Calculated properties

DFT (r2SCAN) gives Sc2Ru3Al (space group Cmmm, orthorhombic) a Vzz(Sc) of -0.51 ×10²¹ V/m², a Sc quadrupolar asymmetry parameter ηQ of 0.30, an absolute value of eQV_zz/h at the scandium nucleus of 2.72 MHz, a highest Sc NQR frequency of 0.579 MHz, a Vzz(Al) of 0.64 ×10²¹ V/m² and an Al quadrupolar asymmetry parameter ηQ of 0.17.
r2SCAN+rVV10 gives La4GeAsI2 (space group P2/m, monoclinic) a Vzz(Ge) of 2.78 ×10²¹ V/m², a Ge quadrupolar asymmetry parameter ηQ of 0.14, an absolute value of eQV_zz/h at the germanium nucleus of 13.2 MHz, a highest Ge NQR frequency of 2.19 MHz, a Vzz(As) of 3.10 ×10²¹ V/m² and an As quadrupolar asymmetry parameter ηQ of 0.18.
r2SCAN+rVV10 gives C14H11ClF3N (space group P-1, triclinic) a Vzz(N) of 1.96 ×10²¹ V/m², a N quadrupolar asymmetry parameter ηQ of 0.35, an absolute value of eQV_zz/h at the nitrogen nucleus of 0.971 MHz, a highest N NQR frequency of 0.813 MHz, a Vzz(Cl) of -0.79 ×10²¹ V/m² and a Cl quadrupolar asymmetry parameter ηQ of 0.44.
DFT (r2SCAN) gives La2Ag3AuZn4 (space group P-4m2) a Vzz(La) of 1.90 ×10²¹ V/m², a La quadrupolar asymmetry parameter ηQ of 0.89, an absolute value of eQV_zz/h at the lanthanum nucleus of 9.45 MHz and a highest La NQR frequency of 1.85 MHz.
r2SCAN+rVV10 predicts that ScPSe4 (space group P-1) has a Vzz(Sc) of -1.58 ×10²¹ V/m², a Sc quadrupolar asymmetry parameter ηQ of 0.81, an absolute value of eQV_zz/h at the scandium nucleus of 8.43 MHz, a highest Sc NQR frequency of 1.68 MHz, a Vzz(P) of -1.19 ×10²¹ V/m² and a P quadrupolar asymmetry parameter ηQ of 0.29.
DFT (r2SCAN) gives MgHgZnF6 (space group P-31c, trigonal) a Vzz(Mg) of 0.43 ×10²¹ V/m², a Mg quadrupolar asymmetry parameter ηQ of 0.00, an absolute value of eQV_zz/h at the magnesium nucleus of 2.06 MHz, a highest Mg NQR frequency of 0.617 MHz, a Vzz(Zn) of 1.66 ×10²¹ V/m² and a Zn quadrupolar asymmetry parameter ηQ of 0.00.
DFT (r2SCAN) gives NiCuZnGa (space group P4mm, tetragonal) a Vzz(Ni) of 0.45 ×10²¹ V/m², a Ni quadrupolar asymmetry parameter ηQ of 0.00, an absolute value of eQV_zz/h at the nickel nucleus of 1.76 MHz, a highest Ni NQR frequency of 0.882 MHz, a Vzz(Cu) of -1.11 ×10²¹ V/m² and a Cu quadrupolar asymmetry parameter ηQ of 0.00.
DFT (r2SCAN) gives Y6Ru5Ga (space group Immm, orthorhombic) a Vzz(Ga) of 1.41 ×10²¹ V/m², a Ga quadrupolar asymmetry parameter ηQ of 0.09, an absolute value of eQV_zz/h at the gallium nucleus of 5.84 MHz and a highest Ga NQR frequency of 2.92 MHz.
DFT (r2SCAN) predicts that Th2OsAg (space group P21/m) has a Vzz(Ag) of 11.1 ×10²¹ V/m² and an Ag quadrupolar asymmetry parameter ηQ of 0.93.
r2SCAN+rVV10 gives Rb3LaHo2Se6 (space group C2/m, monoclinic) a Vzz(La) of 5.21 ×10²¹ V/m², a La quadrupolar asymmetry parameter ηQ of 0.04, an absolute value of eQV_zz/h at the lanthanum nucleus of 25.9 MHz and a highest La NQR frequency of 5.56 MHz.
DFT (r2SCAN) predicts that BaInGaF6 (space group P3m1) has a Vzz(Ba) of -0.32 ×10²¹ V/m², a Ba quadrupolar asymmetry parameter ηQ of 0.00, an absolute value of eQV_zz/h at the barium nucleus of 1.81 MHz, a highest Ba NQR frequency of 0.905 MHz, a Vzz(In) of -1.29 ×10²¹ V/m² and an In quadrupolar asymmetry parameter ηQ of 0.00.
DFT (r2SCAN) gives scheelite LaNbO4 a Vzz(La) of -5.37 ×10²¹ V/m², a La quadrupolar asymmetry parameter ηQ of 0.00, an absolute value of eQV_zz/h at the lanthanum nucleus of 26.8 MHz, a highest La NQR frequency of 5.73 MHz, a Vzz(Nb) of 6.90 ×10²¹ V/m² and a Nb quadrupolar asymmetry parameter ηQ of 0.00. In experiments on LaNbO4 (C2/c), the field gradient asymmetry is 0.44 (for La, by nuclear magnetic resonance, on a powder) and the quadrupole coupling is 36 MHz (for La, for ¹³⁹La, by nuclear magnetic resonance, on a powder).
DFT (r2SCAN) gives MnCoB2 (space group Pmn21, orthorhombic) a Vzz(Mn) of -3.43 ×10²¹ V/m², a Mn quadrupolar asymmetry parameter ηQ of 0.78, an absolute value of eQV_zz/h at the manganese nucleus of 27.4 MHz, a highest Mn NQR frequency of 7.51 MHz, a Vzz(Co) of 3.03 ×10²¹ V/m² and a Co quadrupolar asymmetry parameter ηQ of 0.47.
r2SCAN+U+rVV10 gives RbWOBr4 (space group C2/m, monoclinic) a Vzz(Rb) of 3.10 ×10²¹ V/m², a Rb quadrupolar asymmetry parameter ηQ of 1, an absolute value of eQV_zz/h at the rubidium nucleus of 10.0 MHz, a highest Rb NQR frequency of 5.78 MHz, a Vzz(W) of -29.2 ×10²¹ V/m² and a W quadrupolar asymmetry parameter ηQ of 0.27.
DFT (r2SCAN) predicts that Rb5Nb3OF18 (space group I4cm, tetragonal) has a Vzz(O) of -1.08 ×10²¹ V/m², an O quadrupolar asymmetry parameter ηQ of 0.00, an absolute value of eQV_zz/h at the oxygen nucleus of 0.667 MHz and a highest O NQR frequency of 0.200 MHz.
DFT (r2SCAN) predicts that Y8Pd24Al (space group Pm-3m, cubic) has a Vzz(Y) of -0.06 ×10²¹ V/m², an Y quadrupolar asymmetry parameter ηQ of 0.00 and a Vzz(Al) of 0.00 ×10²¹ V/m².
DFT (r2SCAN) predicts that Sc3MgRu2 (space group P4/mmm, tetragonal) has a Vzz(Mg) of -0.39 ×10²¹ V/m², a Mg quadrupolar asymmetry parameter ηQ of 0.00, an absolute value of eQV_zz/h at the magnesium nucleus of 1.86 MHz, a highest Mg NQR frequency of 0.558 MHz, a Vzz(Ru) of 3.15 ×10²¹ V/m² and a Ru quadrupolar asymmetry parameter ηQ of 0.00.
DFT (r2SCAN) predicts that BaMgPtZn2 (space group Imm2, orthorhombic) has a Vzz(Ba) of 5.26 ×10²¹ V/m², a Ba quadrupolar asymmetry parameter ηQ of 0.57, an absolute value of eQV_zz/h at the barium nucleus of 30.0 MHz, a highest Ba NQR frequency of 15.8 MHz, a Vzz(Mg) of 0.93 ×10²¹ V/m² and a Mg quadrupolar asymmetry parameter ηQ of 0.96.
DFT (r2SCAN) predicts that ScZr6Rh2 (space group C2/m, monoclinic) has a Vzz(Sc) of 1.65 ×10²¹ V/m², a Sc quadrupolar asymmetry parameter ηQ of 0.58, an absolute value of eQV_zz/h at the scandium nucleus of 8.76 MHz, a highest Sc NQR frequency of 1.81 MHz, a Vzz(Rh) of -4.85 ×10²¹ V/m² and a Rh quadrupolar asymmetry parameter ηQ of 0.13.
DFT (r2SCAN) gives Ca5Pd2Ag2 (space group Cmce, orthorhombic) a Vzz(Pd) of -6.13 ×10²¹ V/m², a Pd quadrupolar asymmetry parameter ηQ of 0.14, an absolute value of eQV_zz/h at the palladium nucleus of 97.8 MHz, a highest Pd NQR frequency of 29.2 MHz, a Vzz(Ag) of -1.06 ×10²¹ V/m² and an Ag quadrupolar asymmetry parameter ηQ of 0.32.
DFT (r2SCAN) gives Ni2InGe (space group P21/m, monoclinic) a Vzz(Ni) of -3.03 ×10²¹ V/m², a Ni quadrupolar asymmetry parameter ηQ of 0.62, an absolute value of eQV_zz/h at the nickel nucleus of 11.9 MHz, a highest Ni NQR frequency of 6.31 MHz, a Vzz(In) of 7.92 ×10²¹ V/m² and an In quadrupolar asymmetry parameter ηQ of 0.47.
DFT (r2SCAN) gives AgAu4Ga (space group Imma, orthorhombic) a Vzz(Ag) of -1.16 ×10²¹ V/m², an Ag quadrupolar asymmetry parameter ηQ of 0.75, a Vzz(Ga) of 8.63 ×10²¹ V/m², a Ga quadrupolar asymmetry parameter ηQ of 0.52, an absolute value of eQV_zz/h at the gallium nucleus of 35.7 MHz and a highest Ga NQR frequency of 18.6 MHz.
r2SCAN+rVV10 predicts that K3Y3TiSe8 (space group R-3m, rhombohedral) has a Vzz(K) of -1.82 ×10²¹ V/m², a K quadrupolar asymmetry parameter ηQ of 0.07, an absolute value of eQV_zz/h at the potassium nucleus of 2.66 MHz, a highest K NQR frequency of 1.33 MHz, a Vzz(Y) of 2.20 ×10²¹ V/m² and an Y quadrupolar asymmetry parameter ηQ of 0.23.
DFT (r2SCAN) gives Y2MgZn (space group P4/mmm, tetragonal) a Vzz(Y) of -0.02 ×10²¹ V/m², a Vzz(Mg) of -0.14 ×10²¹ V/m², a Mg quadrupolar asymmetry parameter ηQ of 0.00, an absolute value of eQV_zz/h at the magnesium nucleus of 0.674 MHz, a highest Mg NQR frequency of 0.202 MHz and a Vzz(Zn) of -0.34 ×10²¹ V/m².
DFT (r2SCAN) predicts that Sc2Ru5SiB2 (space group P4/mbm) has a Vzz(B) of -0.06 ×10²¹ V/m², a B quadrupolar asymmetry parameter ηQ of 0.21, an absolute value of eQV_zz/h at the boron nucleus of 0.055 MHz and a highest B NQR frequency of 0.028 MHz.
r2SCAN+rVV10 predicts that Cs2PbGeCl6 (space group Fm-3m, cubic) has a Vzz(Cs) of 0.00 ×10²¹ V/m², a Vzz(Pb) of 0.00 ×10²¹ V/m², a Vzz(Ge) of 0.00 ×10²¹ V/m², a Vzz(Cl) of 10.4 ×10²¹ V/m², a Cl quadrupolar asymmetry parameter ηQ of 0.00 and an absolute value of eQV_zz/h at the chlorine nucleus of 20.6 MHz.
r2SCAN+U gives K2Fe(SO4)2·6H2O Tutton salt a Vzz(S) of -0.78 ×10²¹ V/m², a S quadrupolar asymmetry parameter ηQ of 0.29, an absolute value of eQV_zz/h at the sulfur nucleus of 1.31 MHz and a highest S NQR frequency of 0.666 MHz.
r2SCAN+rVV10 gives Na3Bi2USe6 (space group C2/m) a Vzz(Bi) of -7.65 ×10²¹ V/m², a Bi quadrupolar asymmetry parameter ηQ of 0.03, an absolute value of eQV_zz/h at the bismuth nucleus of 78.1 MHz and a highest Bi NQR frequency of 13.0 MHz.
DFT (r2SCAN) gives Sr2Rh3PdSb4 (space group P-4m2) a Vzz(Sr) of 0.85 ×10²¹ V/m², a Sr quadrupolar asymmetry parameter ηQ of 0.86, an absolute value of eQV_zz/h at the strontium nucleus of 6.24 MHz, a highest Sr NQR frequency of 0.974 MHz, a Vzz(Pd) of 3.45 ×10²¹ V/m² and a Pd quadrupolar asymmetry parameter ηQ of 0.00.
r2SCAN+rVV10 gives Sc4SnTe3 (space group I4/mmm) a Vzz(Sn) of -4.48 ×10²¹ V/m² and a Sn quadrupolar asymmetry parameter ηQ of 0.00.
DFT (r2SCAN) gives VFe4Al3 (space group P4/mmm, tetragonal) a Vzz(V) of 1.68 ×10²¹ V/m², a V quadrupolar asymmetry parameter ηQ of 0.29, an absolute value of eQV_zz/h at the vanadium nucleus of 2.11 MHz and a highest V NQR frequency of 0.448 MHz.
r2SCAN+U gives CrRhO4 (space group Cmmm) a Vzz(Cr) of -4.58 ×10²¹ V/m², a Cr quadrupolar asymmetry parameter ηQ of 0.38, an absolute value of eQV_zz/h at the chromium nucleus of 16.6 MHz, a highest Cr NQR frequency of 8.49 MHz, a Vzz(Rh) of -9.31 ×10²¹ V/m² and a Rh quadrupolar asymmetry parameter ηQ of 0.37.